First-principles data

When InP (F-43m) is measured, the highest zone-centre phonon is 306.9 cm⁻¹ (zinc blende (B3), confocal micro-Raman).
Q: What does PBE+D3(BJ) give for zinc blende InP (remark: without LO-TO splitting)?
A: The highest phonon wavenumber at q = 0 (without LO–TO splitting) is 299 cm-1.

Measurements on SnSSe (alloy, P-3m1) find a band gap of 1.59 eV (nanostructure, diffuse reflectance).
Q: What does HSE06 give for Janus SnSSe?
A: The calculated energy gap is 1.49 eV.

Q: What does SCAN give for the indium copper oxide InCuO (C2/c, no. 15) (at 2.5 GPa) (remark: doubtful: the average over energy may be far from the value at the Fermi level itself, and can even change the other way)?
A: The density of states within about 0.4 eV of the Fermi energy is 0.181 states/eV per atom.

Task: estimate the r2SCAN result for Cs3Mn2NiF9 (R-3m).
Answer: magnetic moment per atom 0.13 μB per atom

Task: estimate the PBEsol result for ordered Zr0.75Hf0.25O2 (Pmm2, no. 25) (+1.5% [100] uniaxial strain).
Answer: maximum first-shell Hf–neighbour separation r_max 2.075 Å and mean ε_trans -0.487 %

Task: estimate the PBEsol result for Cs-I.
Answer: density of states within about 0.2 eV of the Fermi energy 1.266 states/eV per atom and mean carrier speed at the Fermi energy 5.363 10⁵ m/s

Q: What does PET-OMat-S (machine-learned potential) give for the hafnium zirconium niobium oxide Hf2ZrNbO8 (P-4m2, no. 115) (under biaxial strain of +2.4% in the (001) plane)?
A: The strain energy Es is 20.94 meV/atom and the average in-plane stress (σxx + σyy)/2 (tensile > 0) is 12.03 GPa.

Task: estimate the PET-MAD-S 1.6 (machine-learned potential) result for Cu3AsSe4 (I-42m) (+3% uniaxial strain along [100], other dimensions held).
Answer: strain energy Es 5.389 meV/atom and uniaxial stress (tension positive) 2.573 GPa

Task: estimate the LDA result for a nanosheet of NbReS3Se.
Answer: calculated minimum direct energy gap 1.377 eV

Task: estimate the r2SCAN result for Zn2HfGeO6 (R3) (on the lattice of Zn2HfSnO6).
Answer: calculated minimum direct energy gap 3.308 eV

Q: What does PBEsol give for the titanium platinum silicide TiPtSi (Pnma, no. 62) (fixed ZrPtSi cell)?
A: The density of states within about 0.4 eV of the Fermi energy is 0.580 states/eV per atom.

Q: What does GFN1-xTB (tight binding) give for Ga8PAs6Sb (Pmm2, no. 25) (under biaxial strain of -2% in the (001) plane)?
A: The volume per atom is 24.0 Å³ per atom.